First-principles data

As measured, NiSi (Pnma) has a work function of 4.84 eV (approximate value). We ran r2SCAN on the (012) face of orthorhombic nickel monosilicide (Pnma) (non-spin-polarized) and found that its electron work function is 4.7 eV. When the (010) face of Cu2SSe3SiZn (Cm) is calculated with r2SCAN (remark: on (010), next to Cu), the E_a(H2* dissociation, r2SCAN) is 0.79 eV, the dissociative adsorption barrier of gas-phase H2 (r2SCAN) is 0.708 eV and the transition-state (TS) energy for H2 splitting at the r2SCAN level is 0.71 eV. We ran HSE06+D3 on BiSe3Si (P-31m) and found that its formation energy per atom is -0.5 eV per atom. When La2O5Zn2 (Cc) is calculated with r2SCAN, the formation energy per atom is -2.7 eV per atom. We ran harmonic phonons (r2SCAN+U, with PBEsol+U's Born charges) on MnO8W2Y (P2) and found that its r2SCAN+U frequency of the lowest zone-center optical mode (imaginary reported as negative) is 81 cm-1, its r2SCAN+U maximum zone-center phonon frequency without the nonanalytic correction is 876 cm-1, its lowest phonon frequency at cell-doubling wave vectors (r2SCAN+U, negative if imaginary) is 45 cm-1, its r2SCAN+U most negative phonon frequency (0 if no imaginary modes) is 0 cm-1, its upper limit of the r²SCAN+U phonon spectrum is 880 cm-1 and its mean phonon wavenumber at the r²SCAN+U level is 366 cm-1. When Cs2Pd3S4 (Fmmm) is calculated with r2SCAN, the shear modulus is 11 GPa and the tensile modulus is 28 GPa. When the (0001) face of BiSbTe3 (R3m) is calculated with r2SCAN+rVV10, the E_surf is 0.2 J/m^2. When BiNi2Tb5 (I4/mcm) is calculated with r2SCAN, the formation energy per atom is -0.5 eV per atom. When GeN4SiZn2 (P21) is calculated with r2SCAN, the shear modulus is 114 GPa and the tensile modulus is 288 GPa. We ran r2SCAN on the (0001) face of Mg2PtSi (P63/mmc) and found that its electron work function is 2.1 eV. We ran r2SCAN on La3InO6 (R-3) and found that its net spin moment is 0.0 μB per atom. When the (10-1) surface of AcSc11Al12N24 (Pm) is calculated with r2SCAN, the E_surf is 1.7 J/m^2. We ran a hydrogen-like model (on r2SCAN+rVV10's band mass) on the Ca interstitial (Ca_i) in beta-tin monosulfide (remark: a hydrogen-like estimate) and found that its donor CTL below the CB minimum is 0.00 eV and its deepest defect level measured from the nearest band edge is 0.00 eV. Experiment gives SmSF (P4/nmm) a band gap of 2.53 eV (optical absorption edge). We ran HSE06 on SmSF (P4/nmm) (remark: 4f levels left out) and found that its calculated band gap is 2.1 eV. When CuZr (Cm) is calculated with r2SCAN (remark: the magnetic order is undecided), the maximum local magnetic moment is 0.06 μ_B, the J_s is 0.03 T and the spin polarization ratio at the Fermi energy (absolute value) is 11 %. When BSc4Se3 (Cmmm) is calculated with r2SCAN+rVV10, the net spin moment is 0.0 μB per atom. We ran r2SCAN on the (110) face of Fe11Si5 (Pm-3m) and found that its E_ads(H) from r2SCAN is -1.01 eV, its E_ads(S) from r2SCAN is -2.47 eV and its r2SCAN-calculated ΔΔE_ads(H − S) is 1.46 eV. When the (110) face of LaNi2Si (Cmcm) (non-spin-polarized) is calculated with r2SCAN, the electron work function is 2.8 eV. We ran derived from a search for surface states (r2SCAN) on ilmenite CdTiO3 (R-3) (remark: may differ on a face or cut of like energy) and found that its semilocal E_g(surface)/E_g(bulk) is 99 %. When SSeSn (P21/c) is calculated with r2SCAN+rVV10, the formation energy per atom is -0.4 eV per atom. We ran learned potential, on a structure that it relaxed and DFT didn't on the (021) face of C5Zr6 (C2/m) and found that its CO adsorption energy E_ads by machine-learned force field (MLFF-optimised geometry, not re-optimised with DFT) is -2.10 eV. We ran r2SCAN on the (01-15) face of Ca2GePd3 (R-3m) and found that its E_surf is 1.0 J/m^2. When the (112) face of B4HfNb (Immm) is calculated with r2SCAN+rVV10, the electron work function is 4.4 eV. We ran r2SCAN on the (100) face of rocksalt zirconium carbide (remark: on (100), O next to Zr, H to C) and found that its r2SCAN energy of H2O fragments coadsorbed on neighboring sites is -1.09 eV.